| formula | space group | system | theory | remark | result | measured |
|---|---|---|---|---|---|---|
| BaHfF6 | #166 | - | r2SCAN | - | electron effective mass m* 0.97 m₀ | - |
| Mg2Zn2Se3Te | #8 | - | PBEsol | doubtful | average high-frequency dielectric constant 9.334; orientationally averaged refractive index in the long-wavelength limit 3.055 | - |
| Ba2HgO3 | #166 | - | r2SCAN | - | volume 22.7 Å3/atom | - |
| FeB-type TiB | - | - | PBEsol | without LO-TO splitting | maximum zone-center phonon frequency (no LO-TO splitting) 786 cm⁻¹ | - |
| Ba3As2P4N8O6 | #2 | +2.4% axial strain in the [001] direction | r2SCAN | - | volume 13.9 Å3/atom | - |
| In2Al5P7 | #160 | - | r2SCAN | - | frequency of the lowest Γ-point optical mode (negative values denote imaginary frequencies) 39.80 cm⁻¹; directionally averaged lattice thermal conductivity κ_L at 300 K 33.13 W/m·K; phonon thermal conductivity perpendicular to the c-axis at 300 K 42.62 W/m·K; lattice thermal conductivity κ_L along c at 300 K 14.15 W/m·K; isotopically pure lattice thermal conductivity κ_pure at 300 K, averaged over x, y and z 33.20 W/m·K | - |
| 6R-PbI2 | - | - | LDA | - | volume 39.5 Å3/atom | volume = 41.84 Å³/atom (diffraction) |
| MgCd2Zn3Se6 | #156 | - | r2SCAN | - | volume 25.3 Å3/atom | - |
| N | #15 | - | rev-vdW-DF2 | - | cell length a 6.263 angstrom; lattice parameter b 4.080 angstrom; lattice constant c 6.991 angstrom; density ρ 1.101 g/cm3; mean nearest-neighbor separation 1.109 angstrom; lattice angle β of the conventional cell 108.8 degrees | N (solid): density = 1.03 g/cm³ (solidified gas) |
| Sr2K2NiO2Se2 | I4/mmm | - | PBEsol+SOC | - | theoretical band-gap energy 0.00 eV | - |
| Ta4ZrNbW2Co4 | #38 | -0.75% equibiaxial strain in (001) | r2SCAN | - | frequency of the lowest Γ-point optical mode (negative values denote imaginary frequencies) 83.45 cm⁻¹ | - |
| Mg2CdZn2Se5 | #160 | +1% equibiaxial strain in (0001) | PBEsol | - | frequency of the lowest Γ-point optical mode (negative values denote imaginary frequencies) 30.87 cm⁻¹ | - |
| Ti2NbGe3 | #187 | - | MACE-MPA-0 (machine-learned potential) | without LO-TO splitting | maximum zone-center phonon frequency (no LO-TO splitting) 212 cm⁻¹ | - |
| Ti2CuAl3 | R-3m | +2.25% biaxial strain in the (11-20) plane, other dimensions held | EAM (force field) | doubtful: it relaxed to a cell whose proportions differ from the given one's by over 8%; without LO-TO splitting | maximum zone-center phonon frequency (no LO-TO splitting) 413 cm⁻¹ | - |
| Ga5As4Sb | I-4m2 | on the lattice of In5As4Sb | r2SCAN | - | mean nearest-neighbor separation 2.673 angstrom; ⟨d⟩ from the Ga site to its 4 NNs 2.685 angstrom | - |
| MgPtCuGa | #216 | - | BLYP | - | frequency of the lowest Γ-point optical mode (negative values denote imaginary frequencies) 81.01 cm⁻¹ | - |